Computed values

MnNbP$_{2}$ [P$\bar{3}$m1, #164] / PET-OMat-S (machine-learned potential) / bulk modulus 140 GPa
rock-salt ZnO, (001) biaxial strain, ε = +1% / r2SCAN+D3(BJ)-ATM / volume 9.7 Å³ per atom [measured: unstrained ZnO (P63mc): volume = 11.90 Å³/atom (293 K, diffraction)]
InF$_{3}$ [R$\bar{3}$c, #167] / r2SCAN / volume 14.6 Å³ per atom [measured: volume = 15.19 Å³/atom (diffraction)]
NaInW$_{2}$O$_{8}$ [P2, #3] / PBEsol (remark: doubtful) / mean electron mass 3.32 electron masses
Ag$_{2}$TaNbO$_{6}$ [R3, #146] / PW91 (remark: doubtful: it includes the strain energy of another functional's geometry) / energy of formation -1.95 eV per atom
3C-SiC [F-43m] / PBE+D3(BJ) / volume 10.3 Å³ per atom [measured: volume = 10.35 Å³/atom (diffraction)]
Zn$_{3}$S$_{2}$Se [P3m1, #156], (0001) biaxial strain, ε = +1.5% / GLLB-SC / mean electron mass 0.17 electron masses
Y$_{3}$Sc$_{3}$InN$_{7}$ [R3m, #160] / PET-OMat-S (machine-learned potential) / energy of formation -1.53 eV per atom
Al5P4As [Imm2] / PBE / hole mass (harmonic mean over directions) 0.450 m_e / shear modulus (Hill average) 45.49 GPa / Young's modulus (Hill average) 114.6 GPa
Hf3Nb2N5 [R-3m], at 12 GPa / PBEsol / volume 10.6 Å³ per atom
spinel Co$_{2}$TiO$_{4}$ [Fd$\bar{3}$m, #227] / PBEsol / volume 10.2 Å³ per atom
In$_{3}$P$_{2}$Sb [P3m1, #156] / PBE+D4 / bulk modulus 54 GPa
Ga$_{4}$B$_{2}$N$_{3}$Sb$_{3}$ [Cm, #8] / PBEsol+D3 / density of states within about 0.4 eV of the Fermi level 0.262 states/eV per atom
TiMo2NbCo8 [P3m1] / r2SCAN / density of states within about 0.4 eV of the Fermi level 1.070 states/eV per atom / spin polarisation near the Fermi level -28.12 % / largest spin moment on one atom 1.759 μB
rock-salt GeTe / PBE / volume 27.2 Å³ per atom [measured: volume = 26.81 Å³/atom (diffraction)]
Bi$_{2}$Se$_{3}$, 2D sheet / vdW-DF / calculated smallest direct gap 1.349 eV
ordered Ge$_{0.25}$Si$_{0.75}$O$_{2}$ [P$\bar{4}$m2, #115], under an applied pressure of 3 GPa / PBE (remark: doubtful) / hole mass (harmonic mean over directions) 1.843 m_e
SiGe [Cm], -0.8% biaxial strain in the (010) plane / PBE / lattice constant a 13.05 Å / lattice constant b 3.983 Å / lattice constant c 5.566 Å / density 3.832 g/cm³ / mean distance to the nearest neighbour 2.391 Å / shortest distance from Si to its first shell of neighbours 2.355 Å
B$_{6}$N$_{5}$P [Cm, #8], (010) biaxial strain, ε = -1% / r2SCAN / hole mass (harmonic mean over directions) 0.338 m_e / energy relative to the unstrained cell 3.682 meV/atom / mean in-plane stress, positive in tension -8.828 GPa
Rh [Fm-3m] / revPBE / volume 14.3 Å³ per atom [measured: volume = 13.75 Å³/atom (diffraction)]
HgZn$_{5}$S$_{4}$Se$_{2}$ [Cm, #8], (001) biaxial strain, ε = +0.5% / PBE / volume 22.4 Å³ per atom
Pt3Cu [Pmmm], -2.4% uniaxial strain along [001] / MEAM (force field) / volume 14.3 Å³ per atom
ordered Cs$_{0.5}$Rb$_{0.5}$I [P$\bar{3}$m1, #164] / MACE-MPA-0 (machine-learned potential) / energy of formation -1.64 eV per atom
RuNbO$_{4}$ [Cmmm, #65], (001) biaxial strain, ε = -1.2% / MACE-MPA-0 (machine-learned potential) / volume 11.5 Å³ per atom
hexagonal Na$_{3}$P [P6$_{3}$/mmc, #194], at the lattice parameters of Na$_{3}$As / LDA / calculated smallest direct gap 0.349 eV
AlBN$_{2}$, 2D sheet / PBE / electron affinity 1.94 eV
MgNd [P4/mmm], -2% biaxial strain in the (001) plane / PBEsol / calculated band gap 0.00 eV
HfPdSi [Pnma] / AM05 / volume 15.7 Å³ per atom [measured: volume = 16.05 Å³/atom (diffraction)]
ordered Mg$_{0.375}$Zn$_{0.625}$O [Cm, #8], -1% [100] uniaxial strain / PBEsol / hole mass (harmonic mean over directions) 0.693 m_e / energy relative to the unstrained cell 0.481 meV/atom / uniaxial stress, positive in tension -1.150 GPa
β-cristobalite SiO$_{2}$ [Fd$\bar{3}$m, #227], +2.4% uniaxial deformation along [001], cell otherwise fixed / LDA / calculated band gap 5.13 eV [measured: unstrained SiO2 (amorphous): band gap = 9.1 eV]
ordered Hf$_{0.25}$Ti$_{0.75}$S$_{2}$ [Cm, #8] / GFN1-xTB (tight binding) (remark: doubtful: it relaxed to a cell whose proportions differ from the given one's by over 8%) / hole mass (harmonic mean over directions) 0.455 m_e
wolframite-type ZnWO$_{4}$, -1.5% [100] uniaxial strain / MACE-MPA-0 (machine-learned potential) / energy relative to the unstrained cell 1.149 meV/atom / uniaxial stress, positive in tension -2.117 GPa